Calculated properties

| formula | space group | system | method | remark | result | measured |
|---|---|---|---|---|---|---|
| Mg2Ge3O8 | C2/m | wavelength: 589 | HSE06 with independent particles, at 589 nm | - | refractive index at 589 nm, if that lies below the direct gap, on HSE06's bands 1.78; birefringence at 589 nm, if that lies below the direct gap, on HSE06's bands 0.052 | - |
| zinc indium telluride | #82 | - | r2SCAN+rVV10 | - | lattice thermal conductivity along a at 300 K by the Boltzmann equation in r2SCAN 3.60 W/(m K); lattice thermal conductivity along b at 300 K by the Boltzmann equation in r2SCAN 3.60 W/(m K); lattice thermal conductivity along c at 300 K by the Boltzmann equation in r2SCAN 3.38 W/(m K); free path beyond which half of the heat is carried at 300 K by the Boltzmann equation in r2SCAN 66.3 nm; mean lattice thermal conductivity with one isotope of each element at 300 K by the Boltzmann equation in r2SCAN 3.57 W/(m K); share of the heat-carrying phonons' scattering that is by four-phonon collisions at 300 K by the Boltzmann equation in r2SCAN 10.0 % | thermal conductivity = 2.1 W/(m K) (300 K) |
| Y2Pd2Al | C2/c | - | r²SCAN | - | volume 20.9 Å³/atom | - |
| Li₂MnSnSe₄ | #82 | - | r2SCAN, for one domain at 0 K | - | size of the longitudinal piezoelectric coefficient d along c 0.0 pC/N | - |
| Na₂ZnIn₃ | #8 | - | r²SCAN | - | volume 25.3 Å³/atom | - |
| PbY₃N₂ | #194 | - | r²SCAN | - | shear modulus 72 GPa; Young's modulus 177 GPa | - |
| calcium indium oxide | #227 | - | HSE06 | - | theoretical least direct gap 3.57 eV | CaIn2O4 (Pnma): band gap = 3.2 eV (powder, approximate, RuO2-loaded photocatalyst) |
| Sr2Ni3 | Cmce | - | r²SCAN | - | bulk modulus 60 GPa | - |
| CdAlSbTe | #160 | - | r²SCAN | - | lattice thermal conductivity in its best direction at 300 K by the Boltzmann equation in r2SCAN 9.76 W/(m K) | - |
| GdAg₄Cd | #216 | - | r²SCAN | - | density 9.68 g/cm³; energy above competing phases -20 meV/atom; cohesive energy 2.96 eV/atom; states at Fermi level 0.42 per eV per atom | - |
| trinickel silicide | #221 | - | r²SCAN | - | density 8.15 g/cm³; energy above competing phases -19 meV/atom; cohesive energy 5.09 eV/atom; states at Fermi level 0.51 per eV per atom | density = 7.87 g/cm³ |
| dolomite-type SrSn(BO3)2 | R-3 | (01-12) surface | r²SCAN | - | surface energy 0.88 J/m2 | - |
| behierite (tantalum orthoborate) | - | - | PBE0 | - | static dielectric constant 13.4 | - |
| Cu2GaAlSe2S2 | C2 | (100) surface | r²SCAN | - | surface energy 0.83 J/m2 | - |
| Au₄(SO₄)Te (2 2 1) surface | #198 | - | r²SCAN | perhaps lowered by a distortion | surface energy 0.29 J/m2 | - |
| YNb₃O₉ (1 0 2̄) surface | #11 | - | r²SCAN | - | surface energy 0.86 J/m2 | - |
| AgTaWO6 | R3 | - | HSE06 | - | theoretical band gap 2.98 eV | - |
| AgCuZnSiSe₄ | #82 | - | derived from AMSET without the carriers' screening of phonons (r2SCAN's bands fitted to HSE06's, with spin-orbit coupling), and from the phonons' Boltzmann equation (r2SCAN) | - | peak figure of merit with holes at 300 K for the calculated lattice 0.131 | - |
| Au₂InGaO₄ (112̄0) surface | #164 | - | r²SCAN | - | surface energy 0.86 J/m2 | - |
| Sr₂PdO₃ | #15 | - | r²SCAN | - | net magnetic moment 0.00 μB/atom | - |
| HfFe₆Ge₆ | #191 | - | r²SCAN | - | density 8.78 g/cm³; energy above competing phases -7 meV/atom; cohesive energy 4.61 eV/atom; states at Fermi level 0.22 per eV per atom | - |
| alpha-Zr | P63/mmc | - | anisotropic Eliashberg theory in r2SCAN | - | superconducting temperature by anisotropic Eliashberg theory in r2SCAN 1.4 K | superconducting temperature = 0.546 K (natural isotopic composition) |
| rock salt columbium carbide | #225 | - | r²SCAN | - | spread of the superconducting gap over the Fermi surface in r2SCAN 28 %; coherence length without defects in r2SCAN 33 nm; London penetration depth without defects in r2SCAN 36 nm; product of λ and the phonons' mean square energy in r2SCAN 1353 meV²; logarithmic mean energy of the phonons that couple in r2SCAN 24.8 meV; depairing current density without defects 230.17 MA/cm² | - |
| Cd₄ZnTe₅ | #160 | - | r²SCAN | - | formation energy -0.56 eV/atom | - |